Computed values

We ran HISS+SOC on a (110) film of Au4Si (about 8 Å thick) and found that its computed bandgap is 0.00 eV.
When ordered Hg$_{0.6}$Zn$_{0.4}$Te(100) surface (space group I$\bar{4}$m2, no. 119) (8.9 Å film) is calculated with hybrid DFT (HSE06), the computed bandgap is 1.56 eV.
We ran TASK on wurtzite InP (space group P63mc) and found that its computed bandgap is 1.85 eV. In the lab, InP (P63mc) shows a band gap of 1.42 eV (nanostructure, 300 K, photoluminescence).
When V$_{3}$C(010) surface (space group Pnma, no. 62) (9.8 Å film) is calculated with HISS, the computed bandgap is 0.00 eV.
When the (100) surface of Pt4CuSn (space group C2/m) (6.6 Å film) is calculated with DFT (r2SCAN), the computed bandgap is 0.00 eV.
We ran hybrid DFT (HSE06) on the (100) surface of IrCuZnGa (space group I-4m2) (3.8 Å film) and found that its computed bandgap is 0.00 eV.
When Ti$_{3}$PN(110) surface (space group Cmcm, no. 63) (12.1 Å film) is calculated with DFT (LDA), the computed bandgap is 0.00 eV.
When ordered CuIn$_{0.5}$Al$_{0.5}$SSe(100) surface (space group C2, no. 5) (11.0 Å film) is calculated with hybrid DFT (HSE06), the computed bandgap is 1.93 eV.
We ran hybrid DFT (HSE06) on Ir4AgRh2 (space group Amm2) and found that its computed bandgap is 0.00 eV.
When Ti$_{6}$C$_{2}$O(001) surface (space group P4$_{2}$/mnm, no. 136) (13.7 Å film) is calculated with hybrid DFT (HSE06), the computed bandgap is 0.00 eV.
We ran hybrid DFT (HSE06) on the (010) surface of Hf2MoPtSi2 (space group Pmn21) (13.4 Å film) and found that its computed bandgap is 0.00 eV.
We ran DFT-PBEsol on PdRhSrP$_{2}$(100) surface (space group I$\bar{4}$m2, no. 119) (6.2 Å film) and found that its computed bandgap is 0.00 eV.
When Sc5Co2 (space group C2/c) is calculated with r²SCAN+rVV10, the computed bandgap is 0.00 eV.
We ran DD-RSH-CAM on AlGeSe (space group C2/m, no. 12) and found that its computed bandgap is 1.60 eV.
We ran DFT (r2SCAN) on the (101) surface of LaNi4Si2 (space group I4/mcm) (7.7 Å film) and found that its computed bandgap is 0.00 eV.
We ran SOGGA on Ba2LaRuS3O3 (space group Fmm2) and found that its computed bandgap is 0.00 eV.
When Ni$_{2}$Hf$_{2}$Mg(100) surface (space group P4/mbm, no. 127) (7.2 Å film) is calculated with vdW-DF-cx, the computed bandgap is 0.00 eV.
When the (11-20) surface of Pd2AsTe (space group P-6m2) (4.0 Å film) is calculated with hybrid DFT (HSE06), the computed bandgap is 0.00 eV.
We ran hybrid DFT (HSE06) on Cu$_{3}$NiPt(010) surface (space group Imm2, no. 44) (3.5 Å film) and found that its computed bandgap is 0.00 eV.
When GaMn$_{2}$ (space group Fmmm, no. 69) is calculated with PBEsol+DMFT, the computed bandgap is 0.00 eV. As measured, GaMn2 (tetragonal DO22, I4/mmm) has a band gap of 0 eV (a metal, no gap).
We ran r²SCAN-L on AlCuZr (space group P$\bar{6}$m2, no. 187) and found that its computed bandgap is 0.00 eV.
When PtLa$_{2}$N$_{2}$(110) surface (space group I4/mmm, no. 139) (10.5 Å film) is calculated with optB88-vdW, the computed bandgap is 0.00 eV.
When MoZrN(100) surface (space group P4/nmm, no. 129) (8.0 Å film) is calculated with hybrid DFT (HSE06), the computed bandgap is 0.00 eV.
When the (100) surface of Ti2In5 (space group P4/mbm) (14.9 Å film) is calculated with HSEsol, the computed bandgap is 0.00 eV. Measurements on bulk Ti2In5 (P4/mbm) find a band gap of 0 eV (metallic, no gap).
When Al$_{2}$BAs$_{3}$(100) surface (space group Imm2, no. 44) (11.2 Å film) is calculated with MS-B86bl, the computed bandgap is 1.04 eV.
We ran hybrid DFT (HSE06) on Y$_{6}$GeTe$_{3}$Se$_{2}$(010) surface (space group C2/m, no. 12) (6.2 Å film) and found that its computed bandgap is 0.00 eV.
We ran HISS on TiLu$_{2}$MgO$_{6}$(11$\bar{2}$0) surface (space group R$\bar{3}$, no. 148) (10.9 Å film) and found that its computed bandgap is 5.79 eV.
When Ga$_{3}$Ti$_{2}$(110) surface (space group P4/m, no. 83) (17.6 Å film) is calculated with r²SCAN+SOC, the computed bandgap is 0.00 eV.
When ordered Sc$_{2}$In$_{0.5}$Al$_{0.5}$ (space group Amm2, no. 38) is calculated with DFT-PBEsol, the computed bandgap is 0.00 eV.
When ordered Mg$_{0.5}$Zn$_{0.5}$Si$_{0.5}$Ge$_{0.5}$O$_{3}$ (space group Cm, no. 8) is calculated with hybrid DFT (HSE06), the computed bandgap is 4.87 eV.
We ran RS-DDH on ordered Li$_{3}$Ba$_{2}$Ta$_{0.5}$Nb$_{0.5}$N$_{4}$ (space group C2, no. 5) and found that its computed bandgap is 3.67 eV.
When MoCuO$_{4}$(110) surface (space group Cmcm, no. 63) (9.6 Å film) is calculated with hybrid DFT (HSE06), the computed bandgap is 1.90 eV.